Crystal; Space group; Case; Theory; Remark; Result; lab value
ordered ZrSnS2.5Se1.5; Pm; 2D form, 2 layers thick; PBE+D3(BJ); -; "mean distance to the nearest neighbour 2.560 Å; height between the outermost atoms 9.076 Å; mean spacing of the layers 5.908 Å"; -
(11-20) RbPb2AsBr2 surface; P-6m2; film 8.6 angstroms in thickness; optB88-vdW; -; ionization potential 4.0 eV; -
gallium (Ga); -; film, in (010) orientation,, around 12 angstroms thick, outermost gallium swapped out for mercury; PBE; -; computed band gap 0.0 eV; -
ordered Hf0.75Zr0.25N; Pm-3m; -; PBE; -; density of states within about 0.4 eV of the Fermi level 0.293 states/eV per atom; -
Fe-Co-Ni compound Fe5CoNi2; Cmm2; -; PBEsol; -; "lattice constant a 2.924 Å; lattice constant b 3.847 Å; lattice constant c 15.42 Å; density 8.722 g/cm³; mean distance to the nearest neighbour 2.407 Å; shortest distance between two atoms 2.398 Å"; -
indium gallium arsenide (In2GaAs3); P3m1; -; PBE; -; "lattice constant a 4.259 Å; lattice constant c 21.10 Å"; -
ordered Ga0.5Al0.5P0.5Sb0.5; R3m; -; r2SCAN; doubtful: it includes the strain energy of another functional's geometry; energy of formation -0.4 eV per atom; -
ringwoodite (magnesium orthosilicate); -; neutral H_i center, 28 atoms per supercell, pure elements as reference; LDA; doubtful: it includes the strain energy of another functional's geometry; defect formation energy 3.8 eV; -
SrNi2As2; I4/mmm; neutral Ni-on-As antisite, under +3% of biaxial strain in the (001) plane (on the ordered crystal's own axes), 25-atom cell; PBE; -; "mean outward shift of the defect site's first shell of neighbours -0.142 Å; largest shift of a host atom 0.242 Å"; -
MnP-type NiSi; Pnma; -; PET-OMat-S (machine-learned potential); -; volume 12 Å³ per atom; volume 12.15 Å³/atom (diffraction)
cadmium tin lead chloride (CdSnPbCl6); P312; -; LDA; -; "shear modulus (Hill average) 10.02 GPa; Young's modulus (Hill average) 28.18 GPa; highest zone-centre vibration of the computed cell 276.4 cm⁻¹; energy of mixing from CdSn2Cl6 and CdPb2Cl6 in the P-31m structure -0.071 meV/atom; Poisson's ratio (Hill average) 0.407; longitudinal speed of sound in a polycrystal 3.733 km/s"; -
cadmium indium aluminum oxide (CdInAlO4); R3m; neutral Va_O center (site 3 of 4), 28-atom supercell; WC; -; "computed widest gap near the Fermi level 0.419 eV; computed gap between filled and empty levels 0.000 eV"; -